PdSn2 [Fm-3m] / r²SCAN / single-crystal elastic constant C44: 21.84 GPa / Poisson's ratio from the Hill-averaged bulk and shear moduli: 0.384 / speed of sound (longitudinal, polycrystalline): 3.804 km s⁻¹ / transverse sound velocity vt of the polycrystalline aggregate: 1.653 km s⁻¹ / Debye temperature from elastic constants: 196.2 K [measured: PdSn2 (tetragonal, I41/acd): Debye temperature 172.2 K (calorimetric, low-temperature heat capacity)]
Ca4N2HCl [R-3m, no. 166] / PET-MAD-S 1.6 (machine-learned potential) / single-crystal elastic constant C44: 37.31 GPa / Poisson's ratio from the Hill-averaged bulk and shear moduli: 0.197 / speed of sound (longitudinal, polycrystalline): 5.942 km s⁻¹ / transverse sound velocity vt of the polycrystalline aggregate: 3.651 km s⁻¹ / Debye temperature from elastic constants: 462.3 K
MoNb3C2N2 [P3m1] / SevenNet-0 (machine-learned potential) / single-crystal elastic constant C44: 101.5 GPa / Poisson's ratio from the Hill-averaged bulk and shear moduli: 0.308 / speed of sound (longitudinal, polycrystalline): 7.324 km s⁻¹ / transverse sound velocity vt of the polycrystalline aggregate: 3.860 km s⁻¹ / Debye temperature from elastic constants: 574.0 K
LiAgZnBr4 [I-4, no. 82] / SevenNet-l3i5 (machine-learned potential) / single-crystal elastic constant C44: 5.19 GPa / highest Γ-point phonon frequency of the simulation cell: 281.3 cm^-1 / mixing energy relative to Ag2ZnBr4 and Li2ZnBr4 in the I-4 structure: 0.489 meV atom⁻¹ / Poisson's ratio from the Hill-averaged bulk and shear moduli: 0.336 / speed of sound (longitudinal, polycrystalline): 2.101 km s⁻¹ / transverse sound velocity vt of the polycrystalline aggregate: 1.044 km s⁻¹
In4Al2PN5 [P3m1] / GGA-PBEsol / single-crystal elastic constant C44: 42.78 GPa / Poisson's ratio from the Hill-averaged bulk and shear moduli: 0.320 / theoretical Vickers hardness (Hv, empirical model): 7.994 GPa / speed of sound (longitudinal, polycrystalline): 5.952 km s⁻¹ / transverse sound velocity vt of the polycrystalline aggregate: 3.064 km s⁻¹ / Debye temperature from elastic constants: 413.5 K
RuCu8 [I4/mmm] / PET-OMat-S (machine-learned potential) / single-crystal elastic constant C44: 86.31 GPa / Poisson's ratio from the Hill-averaged bulk and shear moduli: 0.355 / speed of sound (longitudinal, polycrystalline): 4.870 km s⁻¹ / transverse sound velocity vt of the polycrystalline aggregate: 2.310 km s⁻¹ / Debye temperature from elastic constants: 336.6 K
Sn6STe5 [P-3m1] / MACE-MPA-0 (machine-learned potential) / single-crystal elastic constant C44: 32.37 GPa / Poisson's ratio from the Hill-averaged bulk and shear moduli: 0.282 / speed of sound (longitudinal, polycrystalline): 3.314 km s⁻¹ / transverse sound velocity vt of the polycrystalline aggregate: 1.825 km s⁻¹ / Debye temperature from elastic constants: 192.1 K
SiWCN [P3m1, no. 156] / PET-OMat-S (machine-learned potential) / single-crystal elastic constant C44: 77.65 GPa / Poisson's ratio from the Hill-averaged bulk and shear moduli: 0.301 / speed of sound (longitudinal, polycrystalline): 6.566 km s⁻¹ / transverse sound velocity vt of the polycrystalline aggregate: 3.502 km s⁻¹ / Debye temperature from elastic constants: 522.7 K